Calculated properties

With HSE06, we obtain for the (11-20) face of SnAlBaH (P3m1, trigonal) (4.6 Å thin film) a surface formation energy of 0.73 J m-2.
With PET-OMat-S (machine-learned potential), we obtain for SnCsSb (P6₃mc, hexagonal) a lowest optical-branch frequency at the BZ center (negative for an imaginary mode) of 29.50 cm⁻¹.
With r2SCAN-L, we obtain for AlCu₂Ta (P4mm, tetragonal) a density of states within about 0.2 eV of the Fermi energy of 0.366 states/eV per atom and a Fermi velocity averaged over the Fermi surface of 5.960 10⁵ m/s.
With r2SCAN, we obtain for Au₂Ba₄O (I4/mmm, tetragonal) a density of states within about 0.4 eV of the Fermi energy of 0.809 states/eV per atom.
Calculations on the (100) face of Hg₂MgTe₃ (Cmc2₁, orthorhombic) (20.6 Å thin film) with MACE-MPA-0 (machine-learned potential) yield a surface formation energy of 0.06 J m-2.
With WC, we obtain for CsPbInBr5Cl (P1) (remark: doubtful: it includes the strain energy of another functional's geometry) an enthalpy of mixing ΔH_mix from the P312 end members CsPbInCl₆ and CsPbInBr₆ of -0.219 meV per atom.
Calculations on the Se_Cl defect (site 2 of 3) in AgNa₄Cl₅ (C2/m, monoclinic) (1 out of 15) with SevenNet-0+D3(BJ) (machine-learned potential) yield a substitution energy E_sub of 3.23 eV.
With r2SCAN, we obtain for the (101) face of AgY₄ (I4/mmm, tetragonal) (6.9 Å thin film) a density of states within about 0.2 eV of the Fermi energy of 1.544 states/eV per atom.
Calculations on the Zn_Ag defect in AuAgS₂ (P-1, triclinic) (1 out of 9) with r2SCAN+rVV10 (remark: doubtful: it includes the strain energy of another functional's geometry) yield a substitution energy E_sub of -0.62 eV.
With r2SCAN+rVV10, we obtain for the (001) face of CoAsTe (P2₁3, cubic) (8.9 Å thin film) a CBM depth below vacuum of 4.70 eV.
With PET-OMAD-S+D3(BJ) (machine-learned potential), we obtain for the neutral V_Al defect (site 2 of 3) in Al₄Ga₂AsSb₅ (Pmm2, orthorhombic) (relative to the pure elements, supercell of 24 atoms) a formation enthalpy of 2.11 eV.
Calculations on FeV₂S₄ (C2/m, monoclinic) with r2SCAN yield a theoretical band gap of 0.00 eV.
With r2SCAN+D3(BJ)-ATM, we obtain for the Sc_In defect in indium monoantimonide (InSb) (P3m1, trigonal) (1 out of 18) (remark: doubtful: it includes the strain energy of another functional's geometry) a substitution energy E_sub of -0.73 eV.
Calculations on SnIn₂ (C2/m, monoclinic) with r2SCAN yield an E_form of 0.08 eV per atom.
Measurements on undoped TeO3 (VF3-type rhombohedral (phase I, beta-TeO3), R-3c) find a band gap of 3.25 eV (powder). Calculations on Au substituting for Te in TeO3 (R-3c) (12.5% Au) with r2SCAN0 yield a theoretical width of the largest electronic gap close to E_F of 2.456 eV, a theoretical HOMO-LUMO gap of 0.924 eV, a total spin magnetic moment of the cell of 1 μB and a max. atomic spin moment m_s of 0.171 μB.
Experimentally, undoped Cu2ZnSiS4 (orthorhombic, wurtzite-derived, Pmn21) has a band gap of 3.04 eV. With PBEsol, we obtain for Sn substituting for Cu in Cu2ZnSiS4 (Pmn21) (1 in 8) a theoretical width of the largest electronic gap close to E_F of 0.915 eV and a theoretical HOMO-LUMO gap of 0.000 eV.